First-principles data

We ran r2SCAN on Ta6Mo5Si (space group Immm) and found that its volume is 16.5 Å³/atom.
We ran r2SCAN on La3CoRh (space group P21/m) and found that its volume is 28.4 Å³/atom.
When RbLi6NpO6 (space group R-3m) is calculated with r2SCAN+U, the volume is 11.1 Å³/atom.
We ran r2SCAN on LiCaGe2 (space group Pnma) and found that its volume is 21.0 Å³/atom. Experiment gives it a volume of 21.35 Å³/atom (diffraction).
When Mn2Pd4GaSb (space group R-3m) is calculated with r2SCAN, the volume is 15.7 Å³/atom.
We ran r2SCAN+rVV10 on CrN2Se2 (space group C2/m) and found that its volume is 20.2 Å³/atom.
When Zr2AgAl2 (space group P4/mbm) is calculated with r2SCAN, the volume is 19.1 Å³/atom.
When TlCu5V3O13 (space group P-1) is calculated with r2SCAN, the volume is 12.1 Å³/atom. As measured, it has a volume of 12.24 Å³/atom (diffraction).
When Nb4Au (space group Fmmm) is calculated with r2SCAN, the volume is 17.8 Å³/atom.
When Cu2MnSnTeSe3 (space group Cm) is calculated with r2SCAN+rVV10, the volume is 24.6 Å³/atom.
When TaCoNi2 (space group Pmmn) is calculated with r2SCAN, the volume is 12.1 Å³/atom.
When Y6GeAs3S2 (space group C2/m) is calculated with r2SCAN, the volume is 23.8 Å³/atom.
We ran r2SCAN on Ca2Fe2Si2N (space group C2/m) and found that its volume is 16.1 Å³/atom.
When Li2AgPbCl6 (space group C2/c) is calculated with r2SCAN+rVV10, the volume is 23.0 Å³/atom.
We ran r2SCAN on Y6SiP2Se3 (space group C2/m) and found that its volume is 23.9 Å³/atom.
When Hf4Nb2Ga3C3 (space group C2/c) is calculated with r2SCAN, the volume is 15.5 Å³/atom.
When SrCaAu2As2 (space group P-3m1) is calculated with r2SCAN, the volume is 23.5 Å³/atom.
When Ni3InGa2 (space group P6/mmm) is calculated with r2SCAN, the volume is 14.8 Å³/atom.
When Ca3Y2ScTe6 (space group C2/m) is calculated with r2SCAN+rVV10, the volume is 29.5 Å³/atom.
When Nb6PtAu (space group Pm-3) is calculated with r2SCAN, the volume is 17.5 Å³/atom.
We ran r2SCAN on Li4RuSbO6 (space group C2) and found that its volume is 9.4 Å³/atom.
We ran r2SCAN on TiCo4Pt (space group F-43m) and found that its volume is 12.3 Å³/atom.
We ran r2SCAN on NiRh4Al3 (space group P4/mmm) and found that its volume is 13.0 Å³/atom.
We ran r2SCAN on Sr2CaTaO6 (space group P2_1/c) and found that its volume is 14.3 Å³/atom.
We ran r2SCAN+U on CrSnO2 (space group P63/mmc) and found that its volume is 13.3 Å³/atom.
We ran r2SCAN on V2Sb (space group I4/mmm) and found that its volume is 18.2 Å³/atom.
When NbWMo2 (space group F-43m) is calculated with r2SCAN, the volume is 16.2 Å³/atom.
We ran r2SCAN on CeAsS (space group Pnma) and found that its volume is 23.0 Å³/atom.
We ran r2SCAN+rVV10 on CeAuI6 (space group P-1) and found that its volume is 40.9 Å³/atom.
We ran r2SCAN on CsNO2 (space group P3121) and found that its volume is 20.1 Å³/atom.
When Na4La2Br9 (space group P-3c1) is calculated with r2SCAN+rVV10, the volume is 31.7 Å³/atom.
When Ba3SiO (space group Pm-3m) is calculated with r2SCAN+rVV10, the volume is 30.4 Å³/atom.